Crystal & Space group & Case & Functional & V/N [Å3/atom] & experiment \\
\hline
intermetallic LaNi$_{2}$ & #191 & - & DFT-PBE & 19.4 & LaNi2 (Fd-3m): volume = 16.56 Å³/atom (diffraction) \\
Ac2ThN2 & P-3m1 & no spin & DFT-r2SCAN & 24.6 & - \\
intermetallic CaThIr & #216 & - & r2SCAN+rVV10 & 27.0 & - \\
scheelite HfGeO$_{4}$ & - & - & r2SCAN+rVV10 & 10.3 & volume = 10.34 Å³/atom (diffraction) \\